DFT results

Within MACE-MPA-0 (machine-learned potential), Cu2Co2TeO6 in #12 is found to have a cell volume per atom of 13.9 A^3/atom. AgNiCuAl in #47 was studied in DFT (LDA), where its cell volume per atom equals 12.5 A^3/atom. Within optPBE-vdW, Ta3RhFe2Al3 in #189 is found to have a cell volume per atom of 14.9 A^3/atom. As measured, TaC (Fm-3m) has a volume of 11.04 Å³/atom (diffraction). Within WC, rocksalt TaC in #225 is found to have a cell volume per atom of 11.0 A^3/atom. Experimentally, Cu (Fm-3m) has a volume of 11.60 Å³/atom (diffraction). Within EAM (force field), Cu in Im-3m is found to have a cell volume per atom of 11.8 A^3/atom. BaBe2ZnB2O6F2 in P-3 (at 4 GPa) was studied in DFT-PBEsol, where its cell volume per atom equals 9.6 A^3/atom. Within PET-MAD-S 1.6 (machine-learned potential), WCu6Al5 in #65 is found to have a cell volume per atom of 13.2 A^3/atom. Within HISS, Ba5Mg in Cmmm is found to have a cell volume per atom of 58.1 A^3/atom. Within rev-vdW-DF2, W2TiMoTe8 in #156 (-0.8% uniaxial strain along [1-100]) is found to have a cell volume per atom of 25.7 A^3/atom. Ba2AgPd3Zn4 in #21 was studied in PET-OMat-S (machine-learned potential), where its cell volume per atom equals 22.3 A^3/atom. Within PET-OMat-S (machine-learned potential), Zr3Ni2Si3Ge in #8 is found to have a cell volume per atom of 15.8 A^3/atom. Within DFT-PBEsol, La2Mn2CSi2 in #12 is found to have a cell volume per atom of 17.4 A^3/atom. TaSn3Te8 in P-3m1 was studied in rev-vdW-DF2, where its cell volume per atom equals 30.2 A^3/atom. Within hybrid DFT (HSE06), RbLi3S2 in #12 (+0.75% biaxial strain in the (100) plane) is found to have a cell volume per atom of 20.9 A^3/atom. Within DFT-PBEsol, Pt5SnSb in #123 is found to have a cell volume per atom of 17.3 A^3/atom. Within rVV10, NbPt4Se8Te2 in P3m1 (+1.6% biaxial strain in the (0001) plane) is found to have a cell volume per atom of 23.4 A^3/atom. Experimentally, Nb3Au (Pm-3n) has a volume of 17.56 Å³/atom (diffraction). Within BEEF-vdW, A15 Nb3Au is found to have a cell volume per atom of 18.1 A^3/atom. Within MACE-MPA-0 (machine-learned potential), Na2ZrSeO6 in #148 is found to have a cell volume per atom of 11.6 A^3/atom. Within DFT-PBEsol, Mn2FeGe in #123 is found to have a cell volume per atom of 11.6 A^3/atom. When ZrRuSi (P-62m) is measured, the volume is 15.78 Å³/atom (diffraction). ZrRuSi in #189 was studied in DFT (r2SCAN), where its cell volume per atom equals 15.9 A^3/atom. BaPdZn3 in #221 (at 2 GPa) was studied in OFR2, where its cell volume per atom equals 22.2 A^3/atom. Within MACE-MPA-0 (machine-learned potential), Sc3Ir2Mg3 in P-62m is found to have a cell volume per atom of 19.7 A^3/atom. Experiment gives C26H16 (P-1) at ambient pressure a volume of 9.36 Å³/atom (123 K, diffraction). C26H16 in #2 (at 1 GPa) was studied in r2SCAN+D3(BJ), where its cell volume per atom equals 8.3 A^3/atom. Within PET-OMAD-S (machine-learned potential), In8AlGaP6As4 in #5 is found to have a cell volume per atom of 25.4 A^3/atom.